Simulation summary

Formula, Symmetry, System, Theory, Remark, Result, expt.
MgZn3SSe2Te, Pm, -, rSCAN, doubtful: it includes the strain energy of another functional's geometry, ΔEf -0.88 eV/atom, -
ordered Ge0.5Sn0.5O2, "P-4m2, no. 115", -, B3LYP, -, theoretical Eg^dir 2.842 eV, -
La2S2Te, "P-3m1, no. 164", -, r2SCAN, -, lowest zone-center optical phonon frequency (negative if imaginary) 76.92 cm^-1, -
Ga2InC2, "I4/mmm, no. 139", -, MACE-MPA-0 (machine-learned potential), -, second-order elastic constant C44 30.99 GPa, -
CuGaAl, "Fmmm, no. 69", +1.5% isotropic strain within the (001) plane, PBEsol, -, mean density of states in a window of roughly ±0.2 eV centred on EF 0.342 states/eV per atom; strain energy Es 3.647 meV/atom; ⟨σ∥⟩ (tension positive) 2.688 GPa, -
LaPd2Sb2, "P4/nmm, no. 129", +1% isotropic strain within the (100) plane, optB88-vdW, -, volume per atom 24.1 Å³ per atom, -
H2O, "P42nm, no. 102", -, r2SCAN+D3(BJ), -, directional harmonic mean hole mass ⟨1/mh*⟩⁻¹ 2.288 m0, -
Ni2AuAg, "Pmm2, no. 25", -, PBEsol, -, ΔEf 0.23 eV/atom, -
Cu2ScGaO4, "Imm2, no. 44", -, HSE06, -, theoretical E_gap 2.83 eV, -
NbWSSe3, "P3m1, no. 156", -, r2SCAN+rVV10, -, ρ 7.264 g/cm³; mean nearest-neighbour distance 2.525 Å; unit cell dimension a 3.349 Å; lattice parameter c 25.68 Å; average of the 6 shortest interatomic distances from the W site 2.519 Å, -
orthorhombic GeSe, -, -, rev-vdW-DF2, -, bulk modulus B0 29 GPa, bulk modulus = 37.9 GPa
C14 Laves phase NbFe2, -, -1% isotropic strain within the (0001) plane, PBE, -, out-of-plane strain ε⊥ for the (0001) orientation 0.774 %, -